DFT results

LaZnGa in P4/nmm, tetragonal | GGA-PBEsol | ab-plane ρ × λ: 15.45 10⁻¹⁶ Ω m² | ρ$_{0λ}$ along c: 42.94 10⁻¹⁶ Ω m² | Poisson's ratio (Voigt–Reuss–Hill average): 0.267 | longitudinal sound velocity v$_l$ (polycrystalline): 3.758 km s⁻¹ | polycrystalline transverse sound velocity: 2.119 km s⁻¹ | Debye temperature (elastic): 247.9 K
NaIn$_2$Cl$_3$ in Immm, orthorhombic | LDA | effective mass of electrons: 0.42 m₀
fluorite-type LuH2 in Fm-3m | optB88-vdW | enthalpy of formation: -0.74 eV per atom; vs observed: formation enthalpy = -208 kJ/mol
HfRhCo$_4$ in F-43m, cubic | HSE06 | D(E) averaged from about 0.2 eV below to about 0.2 eV above E$_F$: 0.569 states/eV per atom | spin polarization around the Fermi energy: -35.66 % | largest local spin magnetic moment μ$_{spin}$: 2.046 μ_B
La$_2$ZnO$_2$ in I4/mmm, tetragonal | mBEEF | calculated energy gap: 0.00 eV
MnCr$_7$ in I4/mmm, tetragonal | GGA-PBEsol (remark: doubtful) | bulk modulus B$_0$: 245 GPa
HfTi$_3$Mo$_2$Pt$_2$ in I4mm, tetragonal | rev-vdW-DF2 | atomic volume: 16.1 Å3/atom
LuCuO$_2$ in P6$_3$/mmc, hexagonal | LDA | wavenumber of the lowest-lying optical phonon at the Brillouin zone centre (negative if imaginary): 26.57 1/cm
InSnSb in P3m1, trigonal | PBEsol+D3(BJ) | atomic volume: 26.7 Å3/atom
Cu$_2$PbTe$_3$ in Imm2, orthorhombic | GGA-PBEsol | D(E) averaged from about 0.2 eV below to about 0.2 eV above E$_F$: 0.554 states/eV per atom
Ag$_2$CdSiS$_2$Se$_2$ in Fmm2, orthorhombic | PET-OMAD-S (machine-learned potential) | atomic volume: 23.2 Å3/atom
Mg2Hf4CN in P-3m1 | r²SCAN | calculated energy gap: 0.00 eV
AgAlSiTe$_3$Se in P1, triclinic | LDA | atomic volume: 27.1 Å3/atom
MgO2 in Pa-3 | evGW0@PBEsol | calculated lowest direct band-gap energy E$_{dir}$: 8.082 eV; vs observed: MgO2 (Pa-3): optical gap = 4.41 eV (nanostructure, UV-Vis absorption)
Ba2Zn2BiSbF2 in P4mm | PET-MAD-S 1.6 (machine-learned potential) | atomic volume: 24.6 Å3/atom
GaAl$_2$BAs$_4$ in P3m1, trigonal | HSE06 | atomic volume: 20.6 Å3/atom